Calculated properties

According to PET-OMat-S (machine-learned potential), Sc2Se3 (Pnma) (under biaxial strain of +1% in the (100) plane) has an atomic volume of 22 Å³/atom. At the PBEsol level, AlGaO3 (R3c) (under biaxial strain of -1% in the (11-20) plane) shows a relative change in the (11-20) interplanar spacing of 0.690 %. At the PBE+D3(BJ) level, BiP (F-43m) shows an atomic volume of 33 Å³/atom. According to PBE, HfN2Ti (P-6m2) has a density of states N(E) averaged over approximately E_F ± 0.2 eV of 0.282 states/eV per atom. According to LDA, a sheet of MgY2H8 has a conduction band minimum below the vacuum level of 4.4 eV. According to PBEsol, FeMn3Zn4 (P4/mmm) has an atomic volume of 12 Å³/atom. According to LDA, C (R-3m) (-3% biaxial strain in the (0001) plane) (remark: without LO-TO splitting) has an ω_max(Γ) of 1795 cm⁻¹. When unstrained C (diamond, Fd-3m) is measured, the highest zone-centre phonon is 1332 cm⁻¹ (single crystal, T2g, Raman). According to PET-OMat-S (machine-learned potential), Co9Cu5 (P3m1) has an isotropic shear modulus μ (Hill approximation) of 71.46 GPa, a modulus of elasticity (Hill average) of 187.9 GPa, a c11 of 287.1 GPa, a c12 of 140.5 GPa, a c13 of 91.60 GPa and a c33 of 303.6 GPa. According to r2SCAN, C4Hf2NbTi (C2/m) (under biaxial strain of -0.8% in the (100) plane) has a theoretical E_g of 0.0 eV. At the PBE0 level, HfO4Sn (P-421m) shows a theoretical min. direct gap of 4.803 eV. According to PBE+D3(BJ), B3N4Sc (Imm2) has a ρ_calc of 2.670 g cm⁻³, an average distance from each atom to its closest neighbor of 1.523 Å, a lattice parameter a of 2.661 Å, a b-axis lattice constant of 12.29 Å, a lattice parameter c of 5.075 Å and an average distance from the Sc site to its 3 nearest neighbors of 1.842 Å. According to PBE, GeMoSi (I4mm) (under biaxial strain of +2% in the (001) plane) has a theoretical E_g of 0.0 eV. According to GFN1-xTB (tight binding), Ti3MoS8 (P-6m2) (remark: doubtful: it relaxed to a cell whose proportions differ from the given one's by over 8%; without LO-TO splitting) has an ω_max(Γ) of 393 cm⁻¹. According to revPBE, K4P2Zn (R-3m) (under biaxial strain of +1% in the (0001) plane) has an atomic volume of 36 Å³/atom. In experiments on unstrained K4P2Zn (R-3m), the volume is 34.53 Å³/atom (diffraction). According to PBEsol, NbO6Pb2Y (P4/mmm) (remark: doubtful) has a hole effective mass m_h* harmonically averaged over directions of 0.705 mₑ. According to Stillinger-Weber (force field), Cd2S3Se2Zn3 (R3m) (remark: without LO-TO splitting) has an ω_max(Γ) of 446 cm⁻¹.